Simulation summary

orthorhombic BaCaTi2O6 [Pmm2] by DFT-r2SCAN => calculated smallest direct gap 2.781 eV
monoclinic HgCdMg$_{3}$SeTe$_{4}$ [Cm, No. 8] by GAM => calculated smallest direct gap 0.954 eV
monoclinic C$_{7}$H$_{5}$AtO$_{2}$ [P2$_{1}$, No. 4] by HSE06+D3 => calculated smallest direct gap 3.180 eV
trigonal InSc$_{4}$YN$_{6}$ [P3m1, No. 156] by evGW0@r²SCAN => calculated smallest direct gap 2.230 eV
monoclinic Al$_{2}$Ga$_{4}$AsSb$_{5}$ [C2, No. 5], +1% biaxial strain in the (001) plane, other dimensions held by DFT-HSE06 => calculated smallest direct gap 0.969 eV, hole mass (harmonic mean over directions) 0.127 m_e, energy relative to the unstrained cell 2.157 meV/atom, mean in-plane stress, positive in tension 1.319 GPa
tetragonal calcium zirconate [I4/mcm, No. 140], on the lattice of SrZrO3 by DFT-HSE06 => calculated smallest direct gap 5.337 eV
monoclinic SnZrCa$_{2}$O$_{6}$ [Pm, No. 6] by PBE0@PBE => calculated smallest direct gap 5.508 eV
orthorhombic Ti$_{2}$ZrBa$_{3}$O$_{9}$ [Amm2, No. 38], +0.5% biaxial strain in the (001) plane by evGW0@r²SCAN => calculated smallest direct gap 3.980 eV
monoclinic C$_{10}$H$_{8}$N$_{2}$S$_{2}$ [P2$_{1}$/c, No. 14] by rVV10 => calculated smallest direct gap 2.877 eV
Ca3V2O8 [C2] by DFT (LDA) => calculated smallest direct gap 3.533 eV; vs lab value: Ca3V2O8 (R3c): optical gap = 3.5 eV (fundamental absorption boundary, optical absorption)
trigonal Zn$_{3}$Al$_{3}$Si$_{2}$TaO$_{14}$ [P321, No. 150] by DFT-HSE06 => calculated smallest direct gap 5.353 eV
triclinic AgNaI$_{6}$ [P$\bar{1}$, No. 2] by B1WC => calculated smallest direct gap 1.062 eV
triclinic CH$_{3}$N$_{3}$O$_{2}$Se [P$\bar{1}$, No. 2], at 2 GPa by rVV10 => calculated smallest direct gap 3.025 eV
trigonal Al$_{3}$InAsSb$_{3}$ [P3m1, No. 156] by WC => calculated smallest direct gap 0.215 eV
monoclinic C$_{4}$H$_{9}$PO$_{4}$S [Pc, No. 7], +2% uniaxial strain along [001] by r²SCAN0 => calculated smallest direct gap 6.426 eV
Pb5ZnSe6 [C2/m], +2% uniaxial strain along [001] by vdW-DF2 => calculated smallest direct gap 0.883 eV
orthorhombic Ga$_{3}$Al$_{5}$N$_{8}$ [C222, No. 21] by DFT-HSE06 => calculated smallest direct gap 3.724 eV, median energy of the optical transitions 10.25 eV
BaGa4O7 [Pmn21], -1% biaxial strain in the (001) plane by DFT-HSE06 => calculated smallest direct gap 4.655 eV
cubic inverse perovskite Sr$_{3}$SiO by DFT-HSE06 => calculated smallest direct gap 0.354 eV; vs lab value: Sr3SiO (Pnma): optical gap = 0.84 eV (from a Tauc plot for a direct gap, at room temperature, by diffuse reflectance, on a pressed powder)
indium nitride by PBE0 => calculated smallest direct gap 1.230 eV; vs lab value: band gap = 0.7 eV (300 K, direct)
orthorhombic aluminum monoxide [Imm2, No. 44], -3% biaxial strain in the (010) plane, other dimensions held by DFT-HSE06 => calculated smallest direct gap 3.119 eV, hole mass (harmonic mean over directions) 1.113 m_e, energy relative to the unstrained cell 27.75 meV/atom, mean in-plane stress, positive in tension -10.45 GPa
r-boron nitride [R3m, No. 160], at 6 GPa by DFT (LDA) => calculated smallest direct gap 4.646 eV; vs lab value: BN (hexagonal (layered), P63/mmc): smallest direct gap = 6.42 eV (film, 300 K, photocurrent excitation spectroscopy)
trigonal PbHg$_{5}$S$_{3}$Se$_{3}$ [P3m1, No. 156] by HSEsol => calculated smallest direct gap 0.439 eV
monoclinic Nb$_{2}$PdO$_{6}$ [C2/m, No. 12], on the lattice of CuNb2O6 by TASK (remark: doubtful: a missing or small moment may come from starting with too little spin, or none) => calculated smallest direct gap 0.527 eV
montroydite (HgO) [Pnma], +0.75% uniaxial strain along [100] by HSE06@PBE => calculated smallest direct gap 2.595 eV
tetragonal AgLi$_{3}$Sr$_{4}$Te$_{4}$F$_{4}$ [I$\bar{4}$2m, No. 121], -1% uniaxial strain along [110] by CAM-B3LYP => calculated smallest direct gap 6.130 eV
tetragonal CsMg$_{4}$SbBi$_{2}$ [P4/mmm, No. 123] by DFT-r2SCAN => calculated smallest direct gap 1.243 eV
orthorhombic SnSiN$_{2}$ [Ima2, No. 46], at 10 GPa by DFT-PBEsol => calculated smallest direct gap 1.299 eV
α-tin monosulfide by DFT-HSE06 => calculated smallest direct gap 1.778 eV; vs lab value: smallest direct gap = 1.3 eV (orthorhombic)
Ga4TeSe2S [P3m1] by rev-vdW-DF2 => calculated smallest direct gap 0.256 eV
bismuth oxybromide, 2D slab by SCAN => calculated smallest direct gap 3.250 eV
C7H12Cl6N6O6 [C2], at 1 GPa by HSE06+D3(BJ) => calculated smallest direct gap 5.546 eV